DFT results

* Mn6InGa3Al2 [Cm]: PBEsol+DMFT computed band gap 0.00 eV
* Tl₂NbSCl₅ [I4mm]: HSE06 hybrid DFT computed band gap 2.87 eV
* W₂ZrS₅Te [P3m1]: HSE06+D3(BJ) computed band gap 0.00 eV
* Ag2HfSeO6 [Fm-3m], on the lattice of Ag2HfTeO6: QSGW computed band gap 3.01 eV
* chalcopyrite MgSiAs₂, -1.5% biaxial strain in the (100) plane: DFT-LDA computed band gap 1.15 eV [measured: unstrained MgSiAs2 (I-42d): band gap = 1.83 eV]
* MgB₄ [Pnma]: SCAN+rVV10 computed band gap 0.44 eV
* TiB [Pnma], +1.2% biaxial strain in the (010) plane: GGA-PBEsol computed band gap 0.00 eV [measured: unstrained TiB (Pnma): band gap = 0 eV (a metal, no gap)]
* A15 Mo₃Si: HSE06 hybrid DFT computed band gap 0.00 eV [measured: band gap = 0 eV (a metal, no gap)]
* MnAl₂Ga [P6₃/mmc], spins up-down-up-down: DFT-LDA computed band gap 0.00 eV
* RuIr₄Ni₅ [P3m1]: AM05 computed band gap 0.00 eV
* Hg₂Cd₄S₃Se₃ [P3m1], +1.6% biaxial strain in the (0001) plane, other dimensions held: r2SCAN meta-GGA computed band gap 0.38 eV
* CsKSnF₆ [P312], on the lattice of CsTlSnF6: PBEsol0 computed band gap 8.41 eV
* Ba₃Mg₂Cu₂As₄ [P3̄m1]: PBEsol+D3 (remark: doubtful: the gap is so narrow that the bands may be crossed or inverted) computed band gap 0.14 eV
* HfW₃Se₅Te₃ [P3m1]: HSE12 computed band gap 0.00 eV
* CrV2CN2 [Fmmm]: HSE06 hybrid DFT computed band gap 0.00 eV
* Ge₅Se₇ [C2/m], +3% uniaxial strain along [100]: GGA-PBEsol computed band gap 0.00 eV
* Hf₂Ni₂Au [P4/mbm], -3% biaxial strain in the (100) plane: GGA-PBEsol computed band gap 0.00 eV
* CuGaC₄N₄ [P4̄3m]: v2-sregTM computed band gap 3.13 eV
* Sc₃HfCd₄ [P4/mmm], on the lattice of Sc3HfZn4: optPBE-vdW computed band gap 0.00 eV
* Ag₂CdZn₃Ga₂S₈ [P1], +3% uniaxial strain along [010]: GGA-PBEsol computed band gap 1.36 eV
* Ba₂Ir₂Al₇Ga [P2/m]: HSE06 hybrid DFT computed band gap 0.00 eV
* GeSiC [P-3m1]: r2SCAN meta-GGA computed band gap 0.00 eV
* C₁₀H₄P₂S₂ [P2₁/c]: DFT-LDA computed band gap 0.00 eV
* Pt₃Cu₄ [R3m], +2% biaxial strain in the (0001) plane: HSE12s computed band gap 0.00 eV
* AuCuIn₂Se₂Te₂ [C2]: HSE06 hybrid DFT computed band gap 0.29 eV
* VSn₄ [I4̄2m]: GGA-PBEsol computed band gap 0.00 eV
* HfO₃ [Cmcm], -0.5% biaxial strain in the (010) plane: HSE06+D3(BJ) computed band gap 5.19 eV
* VNbTaO₆ [P4₂nm]: HSE06 hybrid DFT (remark: not the ground state) computed band gap 0.86 eV
* Ga₆AlAs₆Sb [R3m], +3% biaxial strain in the (11-20) plane: PBEsol+D3 computed band gap 0.00 eV
* BaSrRu₂Rh₄In₈ [P2/m]: r2SCAN meta-GGA computed band gap 0.00 eV
* Ba₂Ca₂PBiS [I4mm]: r2SCAN meta-GGA computed band gap 0.74 eV
* Sn₄Te₃SeH₄I₄ [R3m]: GLLB-SC computed band gap 0.65 eV